- ReAg₂Cl₆ in R3̄, #148: PBE calculated widest gap near the Fermi level 0.692 eV, calculated gap between filled and empty levels 0.692 eV
- InAlS3 in P63/mmc, neutral S vacancy (4-fold site), 30-atom cell: HSE06@PBE calculated widest gap near the Fermi level 1.634 eV, calculated gap between filled and empty levels 1.634 eV
- Mg3P2 in P-3m1, neutral Mg vacancy (4-fold site), 30-atom cell: r2SCAN calculated widest gap near the Fermi level 1.764 eV, calculated gap between filled and empty levels 0.000 eV; vs observed: undoped Mg3P2 (Ia-3): band gap = 1.6 eV (approximate value)
- RuSe₂ in Pnnm, #58: optB88-vdW calculated widest gap near the Fermi level 0.656 eV, calculated gap between filled and empty levels 0.656 eV; vs observed: RuSe2 (Pa-3): band gap = 0.76 eV (single crystal, optical absorption)
- Ge₂SbAsTe₅ in P3m1, #156, iodine-on-tellurium substitution (I_Te) (next to 3 Ge and 3 Sb), 20% I substitution: LDA calculated widest gap near the Fermi level 0.312 eV, calculated gap between filled and empty levels 0.000 eV
- cotunnite-type ThO₂: HSE06 calculated widest gap near the Fermi level 5.071 eV, calculated gap between filled and empty levels 5.071 eV; vs observed: ThO2 (fluorite, Fm-3m): band gap = 6.0 eV
- ordered Ge₀.₇₅Si₀.₂₅ in C2/m, #12, ε_biaxial = +1%, strain plane (112̄0): PBEsol0 calculated widest gap near the Fermi level 1.212 eV, calculated gap between filled and empty levels 1.212 eV
- ordered Si₀.₅Ge₀.₃₇₅Sn₀.₁₂₅ in P1, #1, neutral antisite tin on the silicon sublattice (Sn_Si) (next to 2 Ge and 2 Si), calculated in a cell of 32 atoms: GLLB-SC calculated widest gap near the Fermi level 0.463 eV, calculated gap between filled and empty levels 0.463 eV
- Cd2TeSe in P-4m2, neutral Te vacancy, 32-atom cell: HSE06@PBE calculated widest gap near the Fermi level 1.566 eV, calculated gap between filled and empty levels 1.566 eV
- HfSnZr₂O₆S₂ in Fmm2, #42, niobium-on-zirconium substitution (Nb_Zr), sublattice concentration 1/4: r2SCAN calculated widest gap near the Fermi level 2.017 eV, calculated gap between filled and empty levels 0.000 eV
- Al2PAs in R3m: PBE+D3 calculated widest gap near the Fermi level 1.399 eV, calculated gap between filled and empty levels 1.399 eV
- B₃PSb₂ in P3m1, #156, tin-on-antimony substitution (Sn_Sb) (site 1 of 2), biaxially strained by +1% in the (0001) plane ({111} in cubic notation), substituted fraction 1/8: r²SCAN+rVV10 calculated widest gap near the Fermi level 0.431 eV, calculated gap between filled and empty levels 0.000 eV
- ordered In₀.₂Al₀.₈P₀.₄As₀.₆ in R3m, #160: PBE calculated widest gap near the Fermi level 0.796 eV, calculated gap between filled and empty levels 0.796 eV
- MoSeTe in P6̄m2, #187: HSE06@PBE calculated widest gap near the Fermi level 0.954 eV, calculated gap between filled and empty levels 0.954 eV
- α-BeBr₂, neutral vacant beryllium site (Vac_Be), calculated in a cell of 30 atoms: HSE06@PBE calculated widest gap near the Fermi level 3.140 eV, calculated gap between filled and empty levels 2.735 eV
- ordered W₀.₇₅Mo₀.₂₅S₂ in Pmm2, #25, neutral vacant sulfur site (Vac_S) (site 1 of 4), calculated in a cell of 24 atoms: PBE+D3(BJ) calculated widest gap near the Fermi level 0.413 eV, calculated gap between filled and empty levels 0.413 eV; vs observed: W0.75Mo0.25S2 (alloy, P63/mmc): band gap = 2.27 eV (1 layer, 300 K, scanning tunnelling spectroscopy)
- Zn4SSeTe2 in P-42m, neutral S interstitial, 32-atom cell: HSE06@PBE calculated widest gap near the Fermi level 2.166 eV, calculated gap between filled and empty levels 2.166 eV
- CaMgAsI in Pmm2, #25: B3LYP calculated widest gap near the Fermi level 2.357 eV, calculated gap between filled and empty levels 2.357 eV
- GaAl4As5 in Imm2: PBEsol calculated widest gap near the Fermi level 1.341 eV, calculated gap between filled and empty levels 1.341 eV
- ordered Hf₀.₅Zr₀.₅SiO₄ in I4̄m2, #119, indium-on-silicon substitution (In_Si) (site 2 of 2), sublattice concentration 1/8: LDA calculated widest gap near the Fermi level 4.178 eV, calculated gap between filled and empty levels 0.000 eV
- ordered Ge₀.₁₂₅Si₀.₈₇₅ in Amm2, #38: LDA calculated widest gap near the Fermi level 0.402 eV, calculated gap between filled and empty levels 0.402 eV
- ordered GeSe₀.₅Te₀.₅ in P3m1, #156, neutral vacant germanium site (Vac_Ge) (site 4 of 6), calculated in a cell of 36 atoms: LDA calculated widest gap near the Fermi level 0.480 eV, calculated gap between filled and empty levels 0.000 eV
- NaSb in P2₁/c, #14, neutral antisite sodium on the antimony sublattice (Na_Sb) (site 2 of 2), calculated in a cell of 32 atoms: r2SCAN calculated widest gap near the Fermi level 0.470 eV, calculated gap between filled and empty levels 0.470 eV; vs observed: undoped NaSb (monoclinic, P21/c): band gap = 0.8 eV (approximate)
- Al3PAs2 in P3m1, neutral Al vacancy (next to 4 As), 24-atom cell: r2SCAN calculated widest gap near the Fermi level 1.300 eV, calculated gap between filled and empty levels 0.000 eV
- SnSSe in P3m1, #156: HSE06@PBE calculated widest gap near the Fermi level 0.920 eV, calculated gap between filled and empty levels 0.920 eV; vs observed: SnSSe (alloy, P-3m1): band gap = 1.59 eV (nanostructure, diffuse reflectance)
- SnPbGe₂Se₄ in Pm, #6, neutral copper at an interstitial site (Cuᵢ), calculated in a cell of 32 atoms: optB86b-vdW calculated widest gap near the Fermi level 0.560 eV, calculated gap between filled and empty levels 0.000 eV
- ordered Ge₁.₅Si₁.₅N₄ in R3, #146, neutral antisite germanium on the silicon sublattice (Ge_Si), calculated in a cell of 28 atoms: LDA calculated widest gap near the Fermi level 3.093 eV, calculated gap between filled and empty levels 3.093 eV
- half-Heusler YNiBi in F4̄3m, #216, neutral antisite bismuth on the yttrium sublattice (Bi_Y), calculated in a cell of 24 atoms: PBE calculated widest gap near the Fermi level 0.222 eV, calculated gap between filled and empty levels 0.222 eV
- CaSO4 in F-43m: HSE06 calculated widest gap near the Fermi level 6.581 eV, calculated gap between filled and empty levels 6.581 eV
- ordered SnS₁.₇₅Se₀.₂₅ in P1, #1: r²SCAN+D3(BJ) calculated widest gap near the Fermi level 1.365 eV, calculated gap between filled and empty levels 1.365 eV
- orthorhombic YAlO₃, neutral antisite aluminum on the yttrium sublattice (Al_Y), calculated in a cell of 40 atoms: SCAN calculated widest gap near the Fermi level 5.797 eV, calculated gap between filled and empty levels 5.797 eV
- ScInN2 in P3m1: LDA calculated widest gap near the Fermi level 1.070 eV, calculated gap between filled and empty levels 1.070 eV